First-principles data

monoclinic Ag2HgSiSe3S [Cm, No. 8] by r2SCAN+rVV10 (remark: without LO-TO splitting) => ω_max(Γ) 509 cm-1
double perovskite La2MgPtO6 by DFT (r2SCAN) (remark: without LO-TO splitting) => ω_max(Γ) 675 cm-1
LuYO3 [P63/mmc] by DFT (r2SCAN) (remark: without LO-TO splitting) => ω_max(Γ) 611 cm-1
P2TeO6F2 [P-3] by r2SCAN+rVV10 (remark: has imaginary modes; without LO-TO splitting) => ω_max(Γ) 1066 cm-1
Sr2ZnAsP [Cmc21] by r2SCAN+rVV10 (remark: without LO-TO splitting) => ω_max(Γ) 265 cm-1
cubic BaFe4Sb12 [Im-3, No. 204] by DFT (r2SCAN) (remark: has imaginary modes; without LO-TO splitting) => ω_max(Γ) 252 cm-1
monoclinic AgHfGe2O7 [C2, No. 5] by DFT (r2SCAN) (remark: has imaginary modes; without LO-TO splitting) => ω_max(Γ) 918 cm-1
triclinic BaNiP2O7 [P-1, No. 2] by r2SCAN+U (remark: without LO-TO splitting) => ω_max(Γ) 1217 cm-1
rhombohedral ZnSe [R3m, No. 160] by DFT (r2SCAN) (remark: without LO-TO splitting) => ω_max(Γ) 228 cm-1; vs expt.: ZnSe (zinc blende, F-43m): highest zone-centre phonon = 205 cm⁻¹ (powder, 300 K, Raman scattering)
inverse spinel NiIn2S4 [Imma, No. 74] by DFT (r2SCAN) (remark: without LO-TO splitting) => ω_max(Γ) 370 cm-1
triclinic C18H14CuN8 [P-1, No. 2] by r2SCAN+rVV10 (remark: without LO-TO splitting) => ω_max(Γ) 3240 cm-1
monoclinic Cu2ZnSiTeS3 [Cm, No. 8] by DFT (r2SCAN) (remark: without LO-TO splitting) => ω_max(Γ) 479 cm-1
rhombohedral NiSn(BO3)2 [R-3, No. 148] by r2SCAN+U (remark: without LO-TO splitting) => ω_max(Γ) 1249 cm-1
BaSbO2Cl [Cmcm] by DFT (r2SCAN) (remark: without LO-TO splitting) => ω_max(Γ) 595 cm-1
monoclinic HgCdTe2 [Cm, No. 8] by r2SCAN+rVV10 (remark: without LO-TO splitting) => ω_max(Γ) 151 cm-1
CaFeSn(PO4)3 [R3c] by r2SCAN+U (remark: without LO-TO splitting) => ω_max(Γ) 1221 cm-1